NbZr₂SrTe₂ (P4/mmm)
functional: r2SCAN+rVV10
calculated density: 7.04 g/cm³
formation energy with respect to competing phases: 247 meV atom⁻¹
cohesive energy per atom: 5.07 eV/atom
DOS at EF: 0.69 per eV per atom

ZrMg₃Ca₆Li₂S₁₂ (C2/m), (132)-oriented surface
functional: DFT-r2SCAN
ionization energy: 5.4 eV

Ca₁₀Sr₄NaB₅N₁₅ (P4/m)
functional: DFT-r2SCAN
V/N: 16 A^3/atom

ZnSe (P3̄m1)
functional: r2SCAN+rVV10
bulk modulus B: 18 GPa
experimental value: ZnSe (zincblende, F-43m): bulk modulus = 62 GPa (ultrasonic)

TcMo₁₁La₁₁SrN₃₆ (P1)
functional: HSEsol
calculated band-gap energy: 2.7 eV

V₆AlMg₇LiO₁₅ (P1)
functional: r2SCAN+U
modulus of rigidity (G): 117 GPa
elastic modulus (E): 286 GPa

ZrYB₄ (P6/mmm)
functional: DFT-r2SCAN
modulus of rigidity (G): 201 GPa
elastic modulus (E): 453 GPa

Fe14CoGa (Cmmm)
functional: DFT-r2SCAN
bulk modulus B: 176 GPa

SmTa3O9 (Pmc21)
functional: DFT-HSE06
remark: 4f levels left out
bandgap calculated with spin–orbit coupling (SOC): 4.28 eV

Ba3Y2O6 (I4/mmm)
functional: DFT-r2SCAN
V/N: 19 A^3/atom

AlB2-type ScB₂ (P6/mmm), dilute limit of Cu doping
functional: DFT-r2SCAN
enthalpy of solution of Cu: 1.05 eV
E_sol(Cu) at the solubility limit: 1.05 eV
misfit volume of Cu: -4.7 Å³
enthalpy of solution at saturation relative to that from the pure element: 0.00 eV

Cu₈SmCa₂CsSi₆As₂ (P4/mmm)
functional: DFT-r2SCAN
V/N: 18 A^3/atom

InCl (Pa3̄)
functional: r2SCAN+rVV10
V/N: 28 A^3/atom
experimental value: InCl (P213): volume = 29.56 Å³/atom (diffraction)

Al₂FeO₄ (Pm)
functional: r2SCAN+U
maximum on-site magnetic moment: 3.41 Bohr magnetons
spontaneous magnetization: 0.00 T
lowest energy among non-FM spin configurations, referenced to FM: -17 meV per magnetic atom

In₇GdTeSe₁₉ (P1)
functional: r2SCAN+rVV10
remark: the magnetic order is undecided
maximum on-site magnetic moment: 6.97 Bohr magnetons
spontaneous magnetization: 0.10 T
lowest energy among non-FM spin configurations, referenced to FM: 0.0 meV per magnetic atom

AgRu₁₅Ti₁₆ (Fm3̄m)
functional: DFT-r2SCAN
calculated band-gap energy: 0.0 eV

In₇MnAg₈Te₁₂Se₃I (P1)
functional: r2SCAN+rVV10
formation energy: -0.4 eV/atom

Al₃FeTi₂ (R3̄m), (123̄2)-oriented surface
functional: DFT-r2SCAN
surface energy per unit area: 1.9 J m⁻²

InAu₃O₆ (C2/m)
functional: DFT-r2SCAN
calculated density: 9.24 g/cm³
formation energy with respect to competing phases: 221 meV atom⁻¹
cohesive energy per atom: 3.35 eV/atom

GdCa₇F₁₆ (P6̄m2)
functional: DFT-r2SCAN
formation energy: -4.0 eV/atom

Sr₅CsN₁₀ (P4/mmm)
functional: r2SCAN+rVV10
V/N: 18 A^3/atom

K3Gd3O5NH (C2/m)
functional: DFT-HSE06
remark: the magnetic order is undecided
net magnetic moment μ: 0.0 μB per atom

Mg₁₃TeS₁₂ (C2/m)
functional: DFT-r2SCAN
modulus of rigidity (G): 53 GPa
elastic modulus (E): 128 GPa

Cu₁₅O₈ (R3̄m)
functional: DFT-r2SCAN
V/N: 13 A^3/atom

BaB2O4 (R-3c)
functional: DFT-r2SCAN
formation energy: -2.9 eV/atom

TaAgO₃ (R3̄)
functional: DFT-r2SCAN
bulk modulus B: 111 GPa

Mg₂₃Ca₆ (Fm3̄m)
functional: BEEF-vdW
V/N: 27 A^3/atom

AlZn₂CuS₄ (I4̄2m), point defect P_S
functional: the study of a defect in HSE06 (with r2SCAN's lattice and size correction)
depth of the defect donor level from the conduction band edge (HSE06 hybrid functional): 3.06 eV
defect acceptor charge transition level (CTL) relative to EV from the HSE06 hybrid functional: 1.05 eV
deepest defect transition level measured from the nearer of the VBM and CBM (HSE06): 1.05 eV

NiAs-type TiAs (P6₃/mmc), (101̄0)-oriented surface
functional: RPBE
E_ads(N) from RPBE: -0.73 eV

Al₇Co₈ (I4/mmm)
functional: DFT-r2SCAN
remark: the magnetic order is undecided
maximum on-site magnetic moment: 1.73 Bohr magnetons
spontaneous magnetization: 0.00 T
absolute DOS spin polarization at EF: 0.00 %
lowest energy among non-FM spin configurations, referenced to FM: -3 meV per magnetic atom

Zn₃HgTe₄ (I4̄2m), point defect Hᵢ
functional: r2SCAN+rVV10, against HSE06's band edges
defect donor level below the conduction band edge: 0.65 eV
acceptor ionization energy ΔEA from the valence band edge: 0.98 eV
ionization energy of the deepest defect level, measured from the nearer band edge: 0.65 eV
formation energy of H_i⁺ at the VBM: 1.12 eV

Ca₃Li₄Si₂N₆ (C2/m)
functional: r2SCAN+U ΔSCF, scaled to measurement
predicted lowest Ce³⁺ 4f → 5d excitation energy: 2.29 eV